{"formula": "rhombohedral Si5C2Ge3", "sg": "R3m, rhombohedral", "case": "at 8 GPa", "xc": "DFT (r2SCAN)", "remark": "without LO-TO splitting", "highest zone-center phonon [cm⁻¹]": 772}
{"formula": "NiCuTe", "sg": "P4/nmm", "xc": "MACE-MPA-0 (machine-learned potential)", "remark": "without LO-TO splitting", "highest zone-center phonon [cm⁻¹]": 154}
{"formula": "rhombohedral Hg2SeTe", "sg": "R3m, rhombohedral", "case": "+1.5% biaxial strain in the (11-20) plane", "xc": "Stillinger-Weber (force field)", "remark": "without LO-TO splitting", "highest zone-center phonon [cm⁻¹]": 205}
{"formula": "Ba2CdSeO6", "sg": "Fm-3m", "xc": "DFT (PBEsol)", "remark": "without LO-TO splitting", "highest zone-center phonon [cm⁻¹]": 675}
{"formula": "rhombohedral MgSc2SnO6", "sg": "R3, rhombohedral", "xc": "DFT (PBEsol)", "remark": "without LO-TO splitting", "highest zone-center phonon [cm⁻¹]": 633}
{"formula": "HgSe", "sg": "P3221", "xc": "SevenNet-l3i5 (machine-learned potential)", "remark": "without LO-TO splitting", "highest zone-center phonon [cm⁻¹]": 216, "expt.": "HgSe (F-43m): highest zone-centre phonon 132 cm⁻¹ (far-infrared reflectivity)"}
{"formula": "α-NbPd3", "case": "-1.5% biaxial strain in the (110) plane", "xc": "DFT (PBEsol)", "remark": "without LO-TO splitting", "highest zone-center phonon [cm⁻¹]": 232}
{"formula": "rhombohedral Pt2Au3", "sg": "R-3m, rhombohedral", "case": "-2% biaxial strain in the (0001) plane", "xc": "DFT (r2SCAN)", "remark": "without LO-TO splitting", "highest zone-center phonon [cm⁻¹]": 153}
{"formula": "rhombohedral MgTiSe3", "sg": "R-3, rhombohedral", "xc": "DFT (r2SCAN)", "remark": "without LO-TO splitting", "highest zone-center phonon [cm⁻¹]": 302}
{"formula": "monoclinic Cs2CaCd2S4", "sg": "C2/m, monoclinic", "xc": "MACE-MPA-0 (machine-learned potential)", "remark": "without LO-TO splitting", "highest zone-center phonon [cm⁻¹]": 271}
{"formula": "tetragonal Ti2NbSi2", "sg": "P4/mbm, tetragonal", "case": "-3% uniaxial strain along [110]", "xc": "DFT (PBEsol)", "remark": "without LO-TO splitting", "highest zone-center phonon [cm⁻¹]": 500}
{"formula": "B2 NiAl", "sg": "Pm-3m", "case": "+2.25% shear strain between [001] and [110]", "xc": "DFT (PBEsol)", "remark": "without LO-TO splitting", "highest zone-center phonon [cm⁻¹]": 319}
{"formula": "tetragonal GeSiO4", "sg": "I4_1md, tetragonal", "case": "-2% uniaxial strain along [110]", "xc": "DFT (PBEsol)", "remark": "without LO-TO splitting", "highest zone-center phonon [cm⁻¹]": 887}
{"formula": "trigonal Sr2CN2F2", "sg": "P-3m1, trigonal", "case": "+1% uniaxial strain along [1-100], other dimensions held", "xc": "optPBE-vdW", "remark": "without LO-TO splitting", "highest zone-center phonon [cm⁻¹]": 2066}
{"formula": "tetragonal HgHfPd", "sg": "P4/nmm, tetragonal", "xc": "SevenNet-l3i5 (machine-learned potential)", "remark": "without LO-TO splitting", "highest zone-center phonon [cm⁻¹]": 157}
{"formula": "Be3ZnSeTe3", "sg": "Pm", "xc": "DFT (PBEsol)", "remark": "without LO-TO splitting", "highest zone-center phonon [cm⁻¹]": 521}
{"formula": "tetragonal CsCdP", "sg": "P4/nmm, tetragonal", "xc": "DFT (PBEsol)", "remark": "without LO-TO splitting", "highest zone-center phonon [cm⁻¹]": 247}
{"formula": "rhombohedral CdZn4Se3Te2", "sg": "R3m, rhombohedral", "xc": "DFT (PBEsol)", "remark": "without LO-TO splitting", "highest zone-center phonon [cm⁻¹]": 229}
{"formula": "trigonal BaCo2F6", "sg": "P-31m, trigonal", "case": "+0.8% uniaxial strain along [11-20]", "xc": "DFT (PBEsol)", "remark": "without LO-TO splitting", "highest zone-center phonon [cm⁻¹]": 444}
{"formula": "Sr3PbO4", "sg": "Amm2", "xc": "DFT (PBEsol)", "remark": "without LO-TO splitting", "highest zone-center phonon [cm⁻¹]": 277}
{"formula": "cubic Hf2RuAu", "sg": "Fm-3m, cubic", "xc": "optB88-vdW", "remark": "without LO-TO splitting", "highest zone-center phonon [cm⁻¹]": 125}
{"formula": "rhombohedral NiCoO2", "sg": "R-3m, rhombohedral", "case": "+3.6% biaxial strain in the (0001) plane, other dimensions held", "xc": "MACE-MPA-0 (machine-learned potential)", "remark": "without LO-TO splitting", "highest zone-center phonon [cm⁻¹]": 575}
{"formula": "monoclinic HgZn3S2Se2", "sg": "Pm, monoclinic", "case": "+3% uniaxial strain along [100], other dimensions held", "xc": "hybrid DFT (HSE06)", "remark": "without LO-TO splitting", "highest zone-center phonon [cm⁻¹]": 302}
{"formula": "orthorhombic HfZrCoNi", "sg": "Amm2, orthorhombic", "case": "+2% biaxial strain in the (001) plane, other dimensions held", "xc": "DFT (PBEsol)", "remark": "without LO-TO splitting", "highest zone-center phonon [cm⁻¹]": 205}
{"formula": "cubic Ge3As4", "sg": "I-43d, cubic", "case": "on the lattice of Zr3As4", "xc": "PET-OMat-S (machine-learned potential)", "remark": "without LO-TO splitting", "highest zone-center phonon [cm⁻¹]": 269}
{"formula": "15R-silicon carbide", "sg": "R3m, rhombohedral", "case": "-0.8% uniaxial strain along [11-20]", "xc": "Tersoff (force field)", "remark": "without LO-TO splitting", "highest zone-center phonon [cm⁻¹]": 987, "expt.": "unstrained SiC (15R, R3m): highest zone-centre phonon 965 cm⁻¹ (Raman)"}
{"formula": "rhombohedral HgPb3Se3Te", "sg": "R3m, rhombohedral", "case": "at 4 GPa", "xc": "DFT (PBEsol)", "remark": "without LO-TO splitting", "highest zone-center phonon [cm⁻¹]": 153}
{"formula": "orthorhombic Ni2CuAl3", "sg": "Cmmm, orthorhombic", "xc": "DFT (PBEsol)", "remark": "without LO-TO splitting", "highest zone-center phonon [cm⁻¹]": 344}
{"formula": "tetragonal VNi", "sg": "P4/mmm, tetragonal", "xc": "hybrid DFT (HSE06)", "remark": "without LO-TO splitting", "highest zone-center phonon [cm⁻¹]": 292}
{"formula": "tetragonal V2Pt3Zn", "sg": "P4/mmm, tetragonal", "case": "+0.75% uniaxial strain along [001]", "xc": "hybrid DFT (HSE06)", "remark": "without LO-TO splitting", "highest zone-center phonon [cm⁻¹]": 311}
{"formula": "orthorhombic B3N2P", "sg": "C222, orthorhombic", "case": "at 3 GPa", "xc": "DFT (r2SCAN)", "remark": "without LO-TO splitting", "highest zone-center phonon [cm⁻¹]": 1130}
{"formula": "rhombohedral AuInSe2", "sg": "R-3m, rhombohedral", "xc": "PET-OMat-S (machine-learned potential)", "remark": "without LO-TO splitting", "highest zone-center phonon [cm⁻¹]": 241}